compound, symmetry, method, remark, result, experiment
RbMoS2, "R-3m, no. 166", DFT-r2SCAN, -, site magnetic moment (max.) 1.93 μ_B; spontaneous magnetization 0.00 T, -
double perovskite Sr2CoFeO6, "Fm-3m, no. 225", r2SCAN+U, -, site magnetic moment (max.) 3.30 μ_B; spontaneous magnetization 0.72 T; absolute value of the spin polarization at E_F 55 %; ferromagnetic stabilization energy relative to the lowest competing magnetic order 18 meV per magnetic atom, "SrFe0.5Co0.5O3 (alloy, Pm-3m): saturation moment per atom 0.6 μB"
Cr(OH)F2·H2O, "Cmc21, no. 36", r2SCAN+U+rVV10, -, site magnetic moment (max.) 2.41 μ_B; spontaneous magnetization 0.00 T; ferromagnetic stabilization energy relative to the lowest competing magnetic order -19 meV per magnetic atom, -
Cd3Co3Fe2O12, Ia-3d, r2SCAN+U, -, site magnetic moment (max.) 3.48 μ_B; spontaneous magnetization 0.96 T, -
NaGdSiS4, "P21/c, no. 14", DFT-r2SCAN, the magnetic order is undecided, site magnetic moment (max.) 6.97 μ_B; spontaneous magnetization 0.00 T; ferromagnetic stabilization energy relative to the lowest competing magnetic order 0.0 meV per magnetic atom, -
Mn (manganese metal), "Cmcm, no. 63", DFT-r2SCAN, -, site magnetic moment (max.) 3.78 μ_B; spontaneous magnetization 0.00 T; absolute value of the spin polarization at E_F 0.0 %; ferromagnetic stabilization energy relative to the lowest competing magnetic order -213.3 meV per magnetic atom, "Mn (α-Mn, I-43m): ordered moment 1.9 μB (for Mn, first of four inequivalent Mn sites)"
La3Co2N4, I4/mmm, DFT-r2SCAN, -, site magnetic moment (max.) 1.36 μ_B; spontaneous magnetization 0.00 T; absolute value of the spin polarization at E_F 0.0 %; ferromagnetic stabilization energy relative to the lowest competing magnetic order -138 meV per magnetic atom, -
KNiO2, "C2/m, no. 12", r2SCAN+U, -, site magnetic moment (max.) 1.04 μ_B; spontaneous magnetization 0.00 T; ferromagnetic stabilization energy relative to the lowest competing magnetic order -6 meV per magnetic atom, -
BiMnRuO6, "P-31c, no. 163", DFT-r2SCAN, -, site magnetic moment (max.) 2.44 μ_B; spontaneous magnetization 0.00 T; ferromagnetic stabilization energy relative to the lowest competing magnetic order -92 meV per magnetic atom, -
Ba2Ni3, P-3m1, DFT-r2SCAN, -, site magnetic moment (max.) 0.35 μ_B; spontaneous magnetization 0.04 T; absolute value of the spin polarization at E_F 42 %; ferromagnetic stabilization energy relative to the lowest competing magnetic order 0.0 meV per magnetic atom, -
Gd2MnC4, "I222, no. 23", DFT-r2SCAN, -, site magnetic moment (max.) 6.92 μ_B; spontaneous magnetization 1.56 T; absolute value of the spin polarization at E_F 58 %; ferromagnetic stabilization energy relative to the lowest competing magnetic order -71 meV per magnetic atom, -
La2BeNiO5, "Imma, no. 74", r2SCAN+U, -, site magnetic moment (max.) 1.61 μ_B; spontaneous magnetization 0.00 T; ferromagnetic stabilization energy relative to the lowest competing magnetic order -120.1 meV per magnetic atom, -